1. Mo<sub>3</sub>Nb<sub>2</sub>Ta (Cmmm): PBEsol (remark: without LO-TO splitting) maximum zone-center phonon frequency (no LO-TO splitting) 253 cm⁻¹
2. ScBiO<sub>3</sub> (R3c): r²SCAN volume per atom 14 Å³/atom; vs experiment: ScBiO3 (C2): volume 13.73 Å³/atom (diffraction)
3. Ge<sub>3</sub>S<sub>3</sub>Se<sub>2</sub>Te (P3m1): rVV10 ΔE<sub>f</sub> -0.1 eV/atom
4. Sc2InN3 (I4/mmm), at 10 GPa: PET-OMat-S+D3(BJ) (machine-learned potential) mean κ<sub>lat</sub> (T = 300 K) 24.11 W/m·K, 300 K lattice thermal conductivity (LTC) transverse to the c axis 28.08 W/m·K, direction-averaged lattice contribution to the thermal conductivity at room temperature with every element isotopically pure 24.15 W/m·K
5. CdZnBr<sub>4</sub> (P222<sub>1</sub>): r²SCAN volume per atom 33 Å³/atom
6. LuFCl<sub>2</sub> (C2/c), under 12 GPa pressure: r²SCAN volume per atom 17 Å³/atom
7. Li2Sr2PBi (P-6m2): PET-OMat-S (machine-learned potential) volume per atom 26 Å³/atom
8. ZrInLiSe<sub>3</sub> (P2<sub>1</sub>/m): r2SCAN0 volume per atom 25 Å³/atom